Simulation summary

perovskite KVF3 in No. 221 | r2SCAN+U (remark: not an altermagnet) | maximum spin polarization of the current over all directions 0.00 % | largest altermagnetic splitting between spin-up and spin-down bands 0.00 eV | average altermagnetic spin splitting 0.000 eV
gamma-In2Se3 in P61 | r2SCAN+rVV10 | incompressibility 28 GPa; vs expt.: bulk modulus = 28.2 GPa (powder, synchrotron X-ray diffraction to 3 GPa)
proustite Ag3AsS3 | derived from r2SCAN and from the RPA on formation and cohesion (on r2SCAN's orbitals) | formation energy difference (RPA − DFT) 0.02 eV atom⁻¹
Ti3B4 in No. 71 | DFT-r2SCAN | shear modulus 226.5 GPa | modulus of elasticity 513 GPa
rock salt ScS | DFT-r2SCAN | incompressibility 107 GPa
RbGeBr3 in Pna21 | G0W0@r2SCAN, before the exciton | calculated fundamental gap from G0W0 without electron–hole interaction 3.48 eV
CCl2F2 in No. 43 | derived from diffusion Monte Carlo on cohesion (with LDA's fixed nodes) and from the RPA on formation and cohesion (on r2SCAN's orbitals) | RPA underestimation of the cohesive energy 0.25 eV atom⁻¹
anti-Ruddlesden–Popper Ba4As2O | r2SCAN+rVV10 | mass per unit volume 5.23 g/cc | signed distance to the hull of all other phases (positive above) -26 meV per atom | atomization energy per atom 4.36 eV atom⁻¹
ordered CdSe0.875S0.125 in No. 216 | DFT-HSE06 | calculated Eg^SOC 1.44 eV
RbSi2O4(OH) in No. 12 | DFT-r2SCAN | incompressibility 32 GPa
beta-AgVO3 in No. 8 | DFT-r2SCAN | incompressibility 89 GPa
YPt2B(10-10) slab in No. 180 | DFT-r2SCAN | surface energy σ 1.83 J m-2
C49 TiSi2 in Cmcm, (130) surface | DFT-r2SCAN | electron work function 4.35 eV; vs expt.: TiSi2 (Fddd): work function = 3.95 eV
AgAlO2 in No. 194 | DFT-r2SCAN | atomic volume 11.0 Å^3/atom; vs expt.: volume = 11.09 Å³/atom (diffraction)
tetragonal Nb5Ge3 | DFT-r2SCAN | mass per unit volume 8.50 g/cc | signed distance to the hull of all other phases (positive above) 13 meV per atom | atomization energy per atom 6.02 eV atom⁻¹ | density of states at the Fermi level 0.45 per eV per atom; vs expt.: density = 8.55 g/cm³ (W5Si3 type, X-ray density)
Cu13Ga2 in P-1 | DFT-r2SCAN | mass per unit volume 9.03 g/cc | signed distance to the hull of all other phases (positive above) 13 meV per atom | atomization energy per atom 3.80 eV atom⁻¹ | density of states at the Fermi level 0.285 per eV per atom
Y2Se3(001) slab in No. 70 | DFT-r2SCAN | surface energy σ 0.52 J m-2
GeI2Cl2 in No. 15 | the RPA on a reaction (on r2SCAN's orbitals, with some energies from r2SCAN+rVV10) (remark: with the correction of another form of a product) | energy required to release solid iodine in the random phase approximation (RPA) 0.35 eV per I atom
ThNb2C2 in C2/c, (10-1) surface | DFT-r2SCAN | surface energy σ 1.48 J m-2
SrCd2As2 in No. 164 | r2SCAN+rVV10 | mass per unit volume 6.04 g/cc | signed distance to the hull of all other phases (positive above) -92 meV per atom | atomization energy per atom 2.93 eV atom⁻¹
Zr5CuSb3 in No. 193 | DFT-r2SCAN | net spin moment 0.00 Bohr magnetons per atom
Si2C2H3Cl5 in P-1 | DFT-r2SCAN | atomic volume 20.2 Å^3/atom; vs expt.: volume = 18.94 Å³/atom (293 K, diffraction)
Ti5Sn in Cmmm | DFT-r2SCAN | shear modulus 59 GPa | modulus of elasticity 151 GPa
CsBrF6 in No. 148 | DFT-r2SCAN | mass per unit volume 3.78 g/cc | signed distance to the hull of all other phases (positive above) -68 meV per atom | atomization energy per atom 2.50 eV atom⁻¹